| Formula | Symmetry | System | lab value | Method | Remark | Mean atomic volume [A^3/atom] |
|---|---|---|---|---|---|---|
| SrCdO₂ | R3̄m, No. 166 | - | - | GGA-PBE | - | 15.6 |
| cubic CaZrO3 | Pm-3m | at 6 GPa | CaZrO3 (Pm-3m) at ambient pressure: volume = 12.99 Å³/atom (diffraction) | rSCAN | - | 13.4 |
| ZrPtSn | F-43m | - | - | MS2 | - | 21.2 |
| sodalite-type MgO | - | -3% equibiaxial strain in (001) | unstrained MgO (Fm-3m): volume = 9.34 Å³/atom (diffraction) | rigid-ion Morse (force field) | - | 14.4 |
| KCuZrS₃ | Cmcm, No. 63 | - | - | GGA-PBE | - | 22.1 |
| B₆N₅P | Amm2, No. 38 | - | - | PBE+D3(BJ) | - | 10.0 |
| MgLa₂CrO₆ | R3̄, No. 148 | - | - | GGA-PBE | - | 12.0 |
| MnGeTe₂ | Pmmm, No. 47 | - | - | GGA-PBEsol | - | 24.1 |
| Al | Fm-3m | - | volume = 16.60 Å³/atom (diffraction) | TPSS | - | 16.1 |
| Hf2Si2SO7 | Cm | - | - | SevenNet-l3i5 (machine-learned potential) | - | 12.6 |
| BaH₂ | Pnma, No. 62 | - | volume = 18.54 Å³/atom (diffraction) | GGA-PBEsol | - | 17.8 |
| TiNbN₂ | C2/m, No. 12 | +1.5% strain applied along the [010] axis | - | PET-MAD-S 1.6 (machine-learned potential) | - | 10.2 |
| L10 NiFe | P4/mmm, No. 123 | - | volume = 11.49 Å³/atom (diffraction) | r²SCAN | - | 11.2 |
| NaAuCl2 | Amm2 | - | - | PET-OMAD-S (machine-learned potential) | - | 21.5 |
| Pb2SnS2Se | Imm2 | +1% uniaxial strain along [100] | - | LDA | - | 25.0 |
| Ti₂VC₂Si | P6₃mc, No. 186 | - | - | PET-MAD-S 1.6 (machine-learned potential) | - | 11.5 |
| 2H graphite (C) | - | +1% equibiaxial strain in (0001) | unstrained C (P63/mmc): volume = 8.82 Å³/atom (diffraction) | GFN1-xTB (tight binding) | - | 8.7 |
| In₄SiGe₃O₁₄ | R3̄m, No. 166 | -2% strain applied along the [11̄00] axis | - | GGA-PBE | - | 10.6 |
| zinc-blende GaAs | F-43m | +2% biaxial strain in the (110) plane | unstrained GaAs (F-43m): volume = 22.59 Å³/atom (diffraction) | bond-order (force field) | - | 23.3 |
| HfTi₂ | C2/m, No. 12 | - | - | PET-OMat-S (machine-learned potential) | - | 19.1 |
| W₄SSe₇ | P3m1, No. 156 | -1% equibiaxial strain in (0001) | - | PET-OMAD-S+D3(BJ) (machine-learned potential) | - | 18.2 |
| AgIn₄AuSn₄ | C2, No. 5 | - | - | PET-OMat-S (machine-learned potential) | - | 26.1 |
| TaSnPt₂Te₈ | P2/m, No. 10 | +0.75% equibiaxial strain in (001) | - | r²SCAN+D3(BJ) | - | 28.1 |
| Ta₅WN₃ | Cm, No. 8 | -1% equibiaxial strain in (100) | - | r²SCAN | - | 13.0 |
| Pb₂FeTaO₆ | Fm3̄m, No. 225 | +1% strain applied along the [111] axis | - | SevenNet-l3i5 (machine-learned potential) | not the ground state | 13.2 |
| Fe₂CoPt | Immm, No. 71 | - | - | r²SCAN+rVV10 | - | 12.6 |
| β-SnTe | - | - | volume = 31.11 Å³/atom (diffraction) | GGA-PBEsol | - | 31.0 |
| ThSi | P6₃/mmc, No. 194 | -1.5% strain applied along the [0001] axis | unstrained ThSi (Pnma): volume = 24.08 Å³/atom (diffraction) | GGA-PBEsol | - | 32.2 |
| cubic LiI | - | - | volume = 27.00 Å³/atom (diffraction) | LDA | - | 24.4 |
| CaBrCl | P2/m, No. 10 | -1.2% equibiaxial strain in (001) | - | MACE-MPA-0 (machine-learned potential) | - | 31.4 |
| In₂GaAlN₄ | Pm, No. 6 | - | - | GFN1-xTB (tight binding) | - | 14.9 |
| MoGeNi | I4mm, No. 107 | - | - | optB86b-vdW | - | 13.5 |